Within PET-OMat-S (machine-learned potential), NiIn2TiO6 (space group P-6m2) is found to have a volume per atom of 12.3 Å³/atom.
Within DFT (PBEsol), manganese tetraboride (space group Immm, #71) (without spin polarization) is found to have a volume per atom of 7.2 Å³/atom. When MnB4 (C2/m) is measured, the volume is 7.33 Å³/atom (diffraction).
Within PET-OMAD-S+D3(BJ) (machine-learned potential), BiI3 (space group P-3) is found to have a volume per atom of 40.5 Å³/atom. When it is measured, the volume is 41.94 Å³/atom (diffraction).
Within r2SCAN meta-GGA, BiZn2 (space group P6/mmm, #191) is found to have a volume per atom of 21.3 Å³/atom.